* HfAuIn in I4/mmm: PET-OMat-S (machine-learned potential) (remark: without LO-TO splitting) highest-frequency Γ mode without LO–TO splitting 174 cm-1
* Ga6Al9As2P10Sb3 in C2, middle pair: PET-OMat-S+D3(BJ) (machine-learned potential) E_int of the pair (< 0 for attraction) 0.044 eV
* Ta2Pd9Au in P4/mmm, neutral Au-on-Ta antisite, 24-atom cell: GGA-PBEsol electronic DOS in a window of about ±0.4 eV centered on the Fermi energy 0.662 states/eV per atom
* LaPt4Ag in F-43m, nickel substituting for platinum, 1 in 16: r²SCAN substitution energy E_sub 0.8 eV
* Ge3SeTe2 in P3m1, (11-20) surface, 8.2 Å film: HSE E_vac − E_CBM 3.9 eV
* Cs4IrS2O2 in P-1: SevenNet-0 (machine-learned potential) θ_D from elastic constants 134.1 K
* I in C2, neutral single vacancy (site 3 of 4), 24-atom cell: r2SCAN+D3(BJ) average outward breathing displacement of the defect's nearest neighbours -0.390 Å, greatest distance moved by any host atom 0.466 Å
* CaCu2S2 in P-3m1, (11-20) surface, 11.5 Å film: LDA ionisation energy 4.3 eV
* CsRbLiSb in P2_1/m: r²SCAN average distance from Cs to its 15 nearest neighbors 4.189 Å, average distance from Rb to its 15 nearest neighbors 4.210 Å
* CuHgSeBr in Pmma, aluminum substituting for mercury (site 2 of 2), 1 in 8: HSE calculated max. energy gap near E_F 0.968 eV, calculated gap between the highest occupied and lowest unoccupied levels 0.000 eV
* RbLuO2 in P6_3/mmc, neutral lithium interstitial, 32-atom cell, from the pure elements: r²SCAN formation energy 2.6 eV
* W2RuSe4 in P-1, P substituting for Se (site 3 of 4), 1 in 16: HSE calculated max. energy gap near E_F 0.859 eV, calculated gap between the highest occupied and lowest unoccupied levels 0.000 eV
* LaAu4AgGa2 in R-3m, (11-20) surface, 11.1 Å film: r²SCAN workfunction 4.0 eV
* K2SrCr2O8 in R-3m, neutral Cr vacancy, 26-atom cell: GW (G0W0 from r2SCAN) (remark: doubtful: the cell's symmetry or starting geometry may have kept it from a lower structure) calculated max. energy gap near E_F 4.426 eV, calculated gap between the highest occupied and lowest unoccupied levels 4.426 eV
* AgAlTe2 in I-42d: GGA-PBEsol volume per atom 30 Å³/atom; vs experiment: volume = 29.31 Å³/atom (diffraction)
* CsCl-type PdAl, bismuth substituting for aluminum, 1 in 16: GGA-PBEsol electronic DOS in a window of about ±0.4 eV centered on the Fermi energy 0.325 states/eV per atom
* NiF3 in R-3, (11-20) surface, 7.2 Å film: GGA-PBEsol workfunction 8.3 eV
* TaRh in P2/m, (001) surface, 11.3 Å film: r2SCAN+SOC workfunction 4.5 eV
* BaYIn2 in P4/mmm: HSE (remark: doubtful: it includes the strain energy of another functional's geometry) formation energy -0.5 eV atom⁻¹
* ordered In0.5Ga0.5S0.5Se0.5 in P3m1, two-dimensional crystal, 1 layer: rVV10 cleavage energy E_cl 0.3 J/m²
* Sn2PtS6 in C2/m: SevenNet-0+D3(BJ) (machine-learned potential) B_0 34 GPa
* Fe3Al5 in P4/mmm, (110) surface, 10.4 Å film: LDA magnetic moment per atom 0.3 Bohr magnetons per atom
* ReO2F3 in P2_1/c, tungsten substituting for rhenium, 1 in 8: r²SCAN total magnetization of the cell 1 μ_B, maximum local spin moment 0.692 μ_B
* YSc2Cu in Cmcm, (110) surface, 4.2 Å film: HSE calculated energy band gap 0.0 eV
* ordered Al0.25In0.75Br3 in C2: PET-OMat-S+D3(BJ) (machine-learned potential) B_0 15 GPa
* Y2NiP in Amm2: SevenNet-0 (machine-learned potential) volume per atom 20 Å³/atom
* CaPd4In2, (100)-oriented slab, about 8 Å thick (on the ordered crystal's own axes), with Pb for the outermost In: r²SCAN workfunction 4.3 eV
* Al5N2AsSb2 in Imm2: r²SCAN density ρ 4.610 g/cm³, nearest-neighbor distance averaged over all atoms 2.180 Å, a 3.216 Å, cell parameter along the b axis 21.61 Å, lattice parameter c 4.989 Å, average distance from N to its 4 nearest neighbors 1.925 Å
* NaIn3 in Pm-3m, neutral oxygen interstitial, 32-atom cell: r²SCAN electronic DOS in a window of about ±0.4 eV centered on the Fermi energy 0.370 states/eV per atom
* Ba5Sb4 in P2_1/c, lead substituting for antimony (7-fold site), 1 in 16: GGA-PBEsol (remark: doubtful: the moment doesn't fit the electron count, so bands are partly filled on this k-mesh) total magnetization of the cell 0.501 μ_B, maximum local spin moment 0.195 μ_B
* MgMoRh2 in P4/mmm: r²SCAN a 2.863 Å, lattice parameter c 7.162 Å
* Ba2Pt4Ga3Sb in C222: r2SCAN+SOC electronic DOS in a window of about ±0.4 eV centered on the Fermi energy 0.402 states/eV per atom